Computed values

| Compound | Space group | Functional | Result | lab value |
|---|---|---|---|---|
| GaSb (gallium antimonide) | - | r2SCAN+D4 | elastic constant C33 88.7 GPa; elastic constant C44 44.6 GPa; elastic constant C66 44.6 GPa | C44 43.3 GPa (cubic, 298 K) |
| delta-molybdenum mononitride | P63mc | MS2 | elastic constant C33 781 GPa; elastic constant C44 275 GPa; elastic constant C66 183 GPa | - |
| rock-salt zirconium nitride | - | MS2 | elastic constant C33 569 GPa; elastic constant C44 123 GPa; elastic constant C66 123 GPa | C44 138 GPa (rock salt) |
| PbCrO4 (lead chromate) | P21/c | AM05 | elastic constant C33 44.7 GPa; elastic constant C44 23.7 GPa; elastic constant C66 16.8 GPa | - |
| hexagonal close-packed lutetium | - | PBE0 | elastic constant C33 123 GPa; elastic constant C44 39.7 GPa; elastic constant C66 34.6 GPa | C33 80.86 GPa (hcp, single crystal, 300 K), C44 26.8 GPa (single crystal), C66 27.1 GPa (hcp, single crystal, 300.1 K) |
| cubic CsPbCl3 | Pm-3m | HSE06 | elastic constant C33 51.8 GPa; elastic constant C44 5.4 GPa; elastic constant C66 5.4 GPa | C44 5.04 GPa (by ultrasound) |
| Rh (rhodium) | - | vdW-DF3-opt2 | elastic constant C33 439 GPa; elastic constant C44 196 GPa; elastic constant C66 196 GPa | C44 184 GPa (fcc, 300 K) |
| monticellite (CaMgSiO4) | Pnma | BLYP | elastic constant C33 206 GPa; elastic constant C44 53.4 GPa; elastic constant C66 48.2 GPa | - |
| ZnTe (zinc telluride) | - | HSE06 | elastic constant C33 68.6 GPa; elastic constant C44 32.1 GPa; elastic constant C66 32.1 GPa | C44 31.1 GPa (cubic, single crystal, 298 K) |
| chalcopyrite ZnSiP2 | I-42d | PBE | elastic constant C33 133 GPa; elastic constant C44 69.7 GPa; elastic constant C66 67.5 GPa | - |
| hexagonal close-packed rhenium | - | PBE0 | elastic constant C33 781 GPa; elastic constant C44 142 GPa; elastic constant C66 235 GPa | C33 683.5 GPa (hexagonal, single crystal, 298 K), C44 160.54 GPa (hcp, single crystal, 298 K, adiabatic), C66 171.4 GPa (hexagonal, single crystal, 298 K) |
| Li2O (lithium oxide) | Fm-3m | r2SCANh | elastic constant C33 223 GPa; elastic constant C44 65.4 GPa; elastic constant C66 65.4 GPa | C44 59 GPa (300 K, inelastic neutron scattering) |
| fluorite uranium dioxide | - | r2SCAN+D4 | elastic constant C33 375 GPa; elastic constant C44 68.2 GPa; elastic constant C66 68.2 GPa | C44 64.1 GPa (single crystal, 300 K) |
| rock-salt rubidium fluoride | Fm-3m | HSEsol | elastic constant C33 63.0 GPa; elastic constant C44 10.7 GPa; elastic constant C66 10.7 GPa | C44 9.65 GPa |
| YbAgGe | P-62m | PBE | elastic constant C33 92.5 GPa; elastic constant C44 47.5 GPa; elastic constant C66 28.8 GPa | C33 39.7 GPa (ZrNiAl type, single crystal, 4.2 K, ultrasonic phase comparison), C44 34.4 GPa (single crystal, 4.2 K, zero magnetic field, ultrasonic phase comparison), C66 25 GPa (hexagonal, single crystal, 4.2 K, zero field, ultrasonic phase comparison) |
| Os | P63/mmc | r2SCAN | elastic constant C33 891 GPa; elastic constant C66 274 GPa | C33 819.9 GPa (single crystal, 300 K), C66 268 GPa (single crystal) |